Simulation summary

Crystal	Symmetry	System	Theory	Remark	Highest zone-center phonon [cm-1]	observed
PtCo2Al	I-4m2	-	GGA-PBEsol	without LO-TO splitting	335	-
Cs2I4Se	I4/mmm	on the lattice of Cs2TeI4	HISS	without LO-TO splitting	129	-
zinc-blende GaSb	F-43m	+1% biaxial strain in the (001) plane	GGA-PBEsol	without LO-TO splitting	217	unstrained GaSb (zinc blende, F-43m): highest zone-centre phonon = 225.6 cm⁻¹ (Raman scattering)
Ba2SbBr	R-3m	-	PET-OMAD-S (machine-learned potential)	without LO-TO splitting	113	-
Ti6CN5	P-3m1	-	HSE	without LO-TO splitting	697	-
disodium tungstate	I-42m	-	GGA-PBEsol	without LO-TO splitting	923	Na2WO4 (cubic spinel, Fd-3m): highest zone-centre phonon = 925 cm⁻¹ (powder, 300 K, Raman spectroscopy)
Mo2NbReSe8	Pmm2	-	r2SCAN+rVV10	without LO-TO splitting	330	-
YNbSe4	C2/c	-	PET-MAD-S 1.6 (machine-learned potential)	without LO-TO splitting	291	-
AlGaIn2P4	Pm	-2% uniaxial strain along [010]	PET-OMAD-S (machine-learned potential)	without LO-TO splitting	412	-
AgCd2Fe	P4/mmm	+2% biaxial strain in the (001) plane	GGA-PBEsol	without LO-TO splitting	202	-
ordered In0.25Ga0.75N	R3m	-	GGA-PBEsol	without LO-TO splitting	709	-
zirconium monotelluride	P-6m2	-	GGA-PBEsol	without LO-TO splitting	211	-
Mo3Au2	I4/mmm	on the lattice of Ta3Au2	PET-OMAD-S (machine-learned potential)	without LO-TO splitting	220	-
ordered Ga0.5Al0.5Sb	P2_1/m	-	GGA-PBEsol	without LO-TO splitting	322	-
MgNi	P4/mmm	-	HSE	without LO-TO splitting	280	-
AgW3	Immm	-	EAM (force field)	doubtful: it relaxed to a cell whose proportions differ from the given one's by over 8%; without LO-TO splitting	227	-
AgHf2Pd	Fm-3m	-	GGA-PBEsol	without LO-TO splitting	132	-
MnP-type palladium monosilicide	Pnma	-1.2% uniaxial strain along [001]	r²SCAN	without LO-TO splitting	381	-
BS3Sc4	Cmmm	-	HSE	without LO-TO splitting	520	-
Mn2Sn	I4/mmm	-	HSE	doubtful: it relaxed to a cell whose proportions differ from the given one's by over 8%; without LO-TO splitting	212	-
AuTiZn	P6_3/mmc	-	GGA-PBEsol	without LO-TO splitting	259	-
ordered Hg0.2Zn0.8Te	P3m1	-	r²SCAN	without LO-TO splitting	199	-
rutile stannic oxide	-	-	r²SCAN	without LO-TO splitting	765	highest zone-centre phonon = 779.2 cm⁻¹ (rutile, powder, Raman)
Ca6S5Te	C2/m	-	HSE	without LO-TO splitting	276	-
Na3HF2	Immm	-	r²SCAN	without LO-TO splitting	840	-
MoSe2Te2Zr	P2/m	-	rVV10	without LO-TO splitting	246	-
GeTaTi	Fmmm	-	GGA-PBEsol	without LO-TO splitting	334	-
ordered Sn0.25Si0.75	Imm2	+1.6% uniaxial strain along [001]	r²SCAN	without LO-TO splitting	465	-
Hf2SSe5Sn	Cm	+3% uniaxial strain along [010]	vdW-DF2	without LO-TO splitting	278	-
CuH2Zr2	I4/mmm	-	GGA-PBEsol	without LO-TO splitting	1170	-
Ba3Lu4O9	R32	-2% biaxial strain in the (0001) plane	GGA-PBEsol	without LO-TO splitting	703	-
ordered Al0.25In0.75N	P-43m	on the lattice of ScIn3N4	MACE-MPA-0 (machine-learned potential)	without LO-TO splitting	545	-